DFT results

crystal & space group & case & functional & remark & result & experiment \\
\hline
CsLiTe & P-6m2, #187 & - & DFT-PBEsol & - & elastic constant C33 31.46 GPa; elastic constant C44 9.96 GPa; Poisson's ratio (Hill average) 0.240; longitudinal speed of sound in a polycrystal 2.840 km/s; transverse speed of sound in a polycrystal 1.661 km/s; elastic Debye temperature 166.1 K & - \\
BaAl2SiSe6 & P1 & - & DFT (r2SCAN) & - & formation energy -1.2 eV/atom & - \\
Ni2ZnGe & P4/mmm, #123 & - & r2SCAN+rVV10 & - & volume 12 Å³/atom & - \\
TaTiN2 & Pmma, #51 & - & DFT-PBEsol & - & density 10.50 g/cm³; mean distance to the nearest neighbour 2.171 Å; lattice constant a 5.570 Å; lattice constant b 2.897 Å; lattice constant c 5.032 Å; mean distance from the Ti site to its 6 nearest neighbours 2.170 Å & - \\
Ga4Se3S & P63mc & -2.4% biaxial strain in the (0001) plane & SevenNet-0+D3(BJ) (machine-learned potential) & without LO-TO splitting & highest zone-center phonon frequency 313 cm-1 & unstrained Ga4Se3S (alloy, P-6m2): highest zone-centre phonon 324.9 cm⁻¹ (300 K, Raman scattering) \\
Y4In3GaSe2 & Pm, #6 & +0.8% axial strain in the [010] direction & DFT (r2SCAN) & - & lattice constant a 7.516 Å; lattice constant b 4.374 Å; lattice constant c 8.047 Å; density 6.122 g/cm³; mean distance to the nearest neighbour 2.833 Å; shortest distance from In to its first shell of neighbours 2.607 Å & - \\
Ag3Sb & Pmmn, #59 & +0.75% isotropic strain within the (010) plane & PET-OMat-S (machine-learned potential) & without LO-TO splitting & highest zone-center phonon frequency 130 cm-1 & - \\
MgZr2C & P63/mmc, #194 & - & hybrid DFT (HSE06) & - & density of states within about 0.2 eV of the Fermi level 0.546 states/eV per atom & - \\
NiCo2Cd3 & P4/mmm, #123 & same cell size and shape as NiCo2Al3 & DFT (r2SCAN) & doubtful; without LO-TO splitting & highest zone-center phonon frequency 336 cm-1 & - \\
Pb2CdSnTe4 & P4mm, #99 & (110) biaxial strain, ε∥ = -2.4%, ε⊥ = 0 & DFT (r2SCAN) & - & calculated band gap 0.0 eV & - \\
skippenite (Bi2Se2Te) & R-3m & +3.6% shear strain between [1-100] and [11-20] & HSE06+D3(BJ) & - & calculated smallest direct gap 0.943 eV; energy relative to the unstrained cell 3.834 meV/atom; shear stress 1.177 GPa & unstrained Bi2Se2Te (alloy, R-3m): band gap 0.25 eV (ARPES at 10-80 K) \\
Cd2HgBe2S5 & R3m, #160 & - & MACE-MPA-0 (machine-learned potential) & - & formation energy -0.6 eV/atom & - \\
ZrTi2Co6Sn3 & Immm & - & PET-OMat-S (machine-learned potential) & - & formation energy -0.4 eV/atom & - \\
RbTlPb2Cl6 & R3, #146 & - & DFT-PBEsol & - & hole mass (harmonic mean over directions) 0.441 m_e; shear modulus (Hill average) 5.62 GPa; Young's modulus (Hill average) 15.52 GPa; elastic constant C11 34.53 GPa; elastic constant C12 23.48 GPa & - \\
AgHg2BSe2S2 & Pmn21, #31 & - & DFT-PBEsol & - & mean electron effective mass 0.05 m_e & - \\
NaLiHgF6 & P312, #149 & - & AM05 & - & calculated band gap 0.0 eV & - \\